{"formula": "TaVCo6", "sg": "P-6m2", "case": "at 8 GPa", "xc": "DFT (r2SCAN)", "change in volume [%]": -2.750}
{"formula": "FeCoPtNi", "sg": "Pmmm", "xc": "DFT (PBE)", "magnetic moment [μB per atom]": 1.38, "measured": "FeCoPtNi (alloy, Fm-3m): saturation moment per atom = 1.452 μB (50 K, isothermal magnetization)"}